{"formula": "Ag6ZnSi (silver zinc silicide)", "sg": "No. 25", "case": "In on the Zn site, 1 in 4", "xc": "GGA-PBE", "cell length a [angstrom]": 2.967, "lattice parameter b [angstrom]": 9.253, "length of lattice vector c [angstrom]": 5.083, "average distance from the dopant site to its 12 nearest neighbors [angstrom]": 2.966, "volumetric strain based on volume per atom [%]": 2.002}
{"formula": "MnP-type PtGe", "sg": "Pnma", "xc": "GGA-PBEsol", "cell length a [angstrom]": 5.742, "lattice parameter b [angstrom]": 3.696, "length of lattice vector c [angstrom]": 6.099, "crystal density [g cm⁻³]": 13.74, "mean nearest-neighbor separation [angstrom]": 2.488, "minimum distance between any two atoms [angstrom]": 2.488, "lab value": "a = 5.719, b = 3.697, c = 6.084 Å (diffraction, on the paper's own axes)"}
{"formula": "intermetallic Fe3Ni2", "sg": "No. 69", "xc": "GGA-PBE", "cell length a [angstrom]": 3.117, "lattice parameter b [angstrom]": 3.822, "length of lattice vector c [angstrom]": 19.17, "crystal density [g cm⁻³]": 8.289, "mean nearest-neighbor separation [angstrom]": 2.442, "minimum distance between any two atoms [angstrom]": 2.430}
{"formula": "tetragonal InTe", "xc": "GGA-PBE", "cell length a [angstrom]": 8.634, "length of lattice vector c [angstrom]": 7.229, "crystal density [g cm⁻³]": 5.975, "mean nearest-neighbor separation [angstrom]": 3.049, "minimum distance between any two atoms [angstrom]": 2.860, "lab value": "a = 8.444, c = 7.136 Å (B37), density = 6.29 g/cm³ (298 K)"}
{"formula": "In7AlP2As6", "sg": "Pm", "case": "Ge substituting for As (site 6 of 6), 16.7% Ge", "xc": "GGA-PBE", "cell length a [angstrom]": 8.591, "lattice parameter b [angstrom]": 4.259, "length of lattice vector c [angstrom]": 12.25, "average distance from the dopant site to its 4 nearest neighbors [angstrom]": 2.676, "volumetric strain based on volume per atom [%]": 0.056}
{"formula": "Al2NP", "sg": "R3m", "xc": "GGA-PBEsol", "cell length a [angstrom]": 3.445, "length of lattice vector c [angstrom]": 17.43}
{"formula": "Mn3AlC (manganese aluminum carbide)", "sg": "No. 221", "xc": "GGA-PBEsol", "cell length a [angstrom]": 3.758, "lab value": "a = 3.87 Å (cubic, fcc metal sublattice with interstitial C)"}
{"formula": "LuGaAl2O6 (lutetium gallium aluminum oxide)", "sg": "No. 146", "case": "Sn on the Ga site, 1 in 4", "xc": "GGA-PBE", "cell length a [angstrom]": 5.103, "length of lattice vector c [angstrom]": 13.99, "average distance from the dopant site to its 6 nearest neighbors [angstrom]": 2.252, "volumetric strain based on volume per atom [%]": 3.078}